{"formula": "Na4Li2MnCl8", "sg": "I4/mmm", "xc": "MACE-MPA-0 (machine-learned potential)", "average volume per atom [Å^3/atom]": 22.6}
{"formula": "zinc-blende gallium(III) phosphide", "experimental value": "volume = 20.24 Å³/atom (diffraction)", "xc": "PBEsol", "average volume per atom [Å^3/atom]": 20.1}
{"formula": "Sc5InN6 (scandium indium nitride)", "sg": "C2/m", "xc": "PBE", "average volume per atom [Å^3/atom]": 11.8}
{"formula": "BaSrCuO3 (barium strontium copper oxide)", "sg": "Imm2", "xc": "SevenNet-0 (machine-learned potential)", "average volume per atom [Å^3/atom]": 16.3}
{"formula": "In2GaAl3Sb6 (indium gallium aluminum antimonide)", "sg": "C2", "xc": "PET-OMat-S+D3(BJ) (machine-learned potential)", "average volume per atom [Å^3/atom]": 30.9}
{"formula": "Sr3P4 (strontium phosphide)", "sg": "Fdd2", "experimental value": "volume = 25.90 Å³/atom (diffraction)", "xc": "r2SCAN", "average volume per atom [Å^3/atom]": 26.1}
{"formula": "GaAlO3 (gallium aluminum oxide)", "sg": "Cm", "xc": "PBEsol", "average volume per atom [Å^3/atom]": 10.0}
{"formula": "zircon (ZrSiO4)", "experimental value": "volume = 10.94 Å³/atom (diffraction)", "xc": "PBEsol", "average volume per atom [Å^3/atom]": 10.9}
{"formula": "K4NiPdAs4 (potassium nickel palladium arsenide)", "sg": "C2/m", "xc": "PBE", "average volume per atom [Å^3/atom]": 28.3}
{"formula": "ordered W0.5Mo0.5Te2", "sg": "Pmn21", "xc": "PBE+D3(BJ)", "average volume per atom [Å^3/atom]": 24.5}
{"formula": "ordered Ga0.4Al0.6Sb", "sg": "Imm2", "xc": "PET-OMat-S (machine-learned potential)", "average volume per atom [Å^3/atom]": 30.2}
{"formula": "intermetallic AuCuAl4", "sg": "I422", "xc": "PET-OMat-S (machine-learned potential)", "average volume per atom [Å^3/atom]": 16.3}
{"formula": "AuPb4", "sg": "Ccce", "xc": "PBEsol", "average volume per atom [Å^3/atom]": 28.2}
{"formula": "Mo3Se5Te", "sg": "Cm", "xc": "rev-vdW-DF2", "average volume per atom [Å^3/atom]": 21.5}
{"formula": "BiSbBr6", "sg": "C2", "xc": "SevenNet-0+D3(BJ) (machine-learned potential)", "average volume per atom [Å^3/atom]": 33.7}
{"formula": "Mg3CdS4", "sg": "Pm-3m", "xc": "PET-OMat-S (machine-learned potential)", "average volume per atom [Å^3/atom]": 18.7}